Calculated properties

Within DFT-r2SCAN, Ag4SnBi (P4/mmm) (remark: without LO-TO splitting) is found to have a highest zone-center phonon of 137 cm⁻¹.
Within GFN1-xTB (tight binding), tetragonal Ag2TeI4 (I4/m) (-0.8% biaxial strain parallel to (100)) (remark: without LO-TO splitting) is found to have a highest zone-center phonon of 169 cm⁻¹.
orthorhombic CuInSSe (I2_12_12_1) (uniaxial strain ε = -1.5% along [001]) was studied in CHGNet 0.3.0 (machine-learned potential) (remark: without LO-TO splitting), where its highest zone-center phonon equals 227 cm⁻¹.
Mg6TiO8 (Fm-3m) (+1.5% uniaxial strain along [001], other dimensions held) was studied in DFT-r2SCAN (remark: without LO-TO splitting), where its highest zone-center phonon equals 666 cm⁻¹.
Measurements on Mg2SiO4 (spinel, Fd-3m) find a highest zone-centre phonon of 837 cm⁻¹ (powder, micro-Raman). orthorhombic dimagnesium silicate (Imma) was studied in DFT-r2SCAN (remark: without LO-TO splitting), where its highest zone-center phonon equals 781 cm⁻¹.
Within PET-OMat-S (machine-learned potential), tetragonal BeCdGe2Bi4 (I-4) (with the lattice vectors of BeCdSn2Bi4) (remark: without LO-TO splitting) is found to have a highest zone-center phonon of 341 cm⁻¹.
tetragonal BSi2As (I-42d) was studied in DFT (LDA) (remark: without LO-TO splitting), where its highest zone-center phonon equals 753 cm⁻¹.
Within rev-vdW-DF2, tetragonal AgHg2InSe4 (I-42m) (ε_biax = -3% in the (001) plane, all other strains zero) (remark: without LO-TO splitting) is found to have a highest zone-center phonon of 212 cm⁻¹.
hexagonal BaCdOPo (P6_3mc) (+0.75% biaxial strain parallel to (10-10)) was studied in DFT-r2SCAN (remark: without LO-TO splitting), where its highest zone-center phonon equals 489 cm⁻¹.
Within DFT-PBEsol, tetragonal In2Al3P5 (I-4m2) (3 GPa) (remark: without LO-TO splitting) is found to have a highest zone-center phonon of 456 cm⁻¹.
RuNiGaSi (Pmmm) was studied in DFT-PBEsol (remark: without LO-TO splitting), where its highest zone-center phonon equals 328 cm⁻¹.
monoclinic magnesium silicon arsenide (Cm) was studied in PET-MAD-S 1.6 (machine-learned potential) (remark: without LO-TO splitting), where its highest zone-center phonon equals 428 cm⁻¹.
hexagonal MgSn5 (P-62m) (uniaxial strain ∥ [0001]: +2.25%, transverse dimensions constant) was studied in DFT-r2SCAN (remark: without LO-TO splitting), where its highest zone-center phonon equals 138 cm⁻¹.
orthorhombic NaInS (Cmcm) was studied in DFT-PBEsol (remark: without LO-TO splitting), where its highest zone-center phonon equals 274 cm⁻¹.
tetragonal Na2InGaS4 (I-4) (with the lattice vectors of Na2InGaSe4) was studied in DFT-r2SCAN (remark: without LO-TO splitting), where its highest zone-center phonon equals 322 cm⁻¹.
Within rev-vdW-DF2, monoclinic AgAu2TeSe3I (Cm) (uniaxial strain ε = +3% along [001]) (remark: doubtful: it relaxed to a cell whose proportions differ from the given one's by over 8%; without LO-TO splitting) is found to have a highest zone-center phonon of 203 cm⁻¹.
Within PET-MAD-S 1.6 (machine-learned potential), triclinic Au2ZnSnS3Se (P1) (remark: without LO-TO splitting) is found to have a highest zone-center phonon of 331 cm⁻¹.
Within DFT-r2SCAN, orthorhombic Rb2Na2MgZn3As4 (Fmm2) (3 GPa) (remark: without LO-TO splitting) is found to have a highest zone-center phonon of 319 cm⁻¹.
Within DFT-HSE06, tetragonal TaPd (P4/nmm) (-1.5% biaxial strain parallel to (001)) (remark: without LO-TO splitting) is found to have a highest zone-center phonon of 211 cm⁻¹.
Within PET-OMAD-S+D3(BJ) (machine-learned potential), rhombohedral ScNaTe2 (R3m) (remark: without LO-TO splitting) is found to have a highest zone-center phonon of 262 cm⁻¹.
Within BLYP, tetragonal NiAgIn4 (P4/mmm) (remark: without LO-TO splitting) is found to have a highest zone-center phonon of 146 cm⁻¹.
In experiments on In2S3 (beta, I41/amd), the highest zone-centre phonon is 368 cm⁻¹ (300 K, Raman). Within HSE06+D3(BJ), monoclinic diindium trisulfide (C2/m) (remark: without LO-TO splitting) is found to have a highest zone-center phonon of 385 cm⁻¹.
Within DFT-r2SCAN, orthorhombic Rh2Ru (Immm) (remark: without LO-TO splitting) is found to have a highest zone-center phonon of 221 cm⁻¹.
trigonal Cd2MgS2Te (P3m1) was studied in DFT-PBEsol (remark: without LO-TO splitting), where its highest zone-center phonon equals 297 cm⁻¹.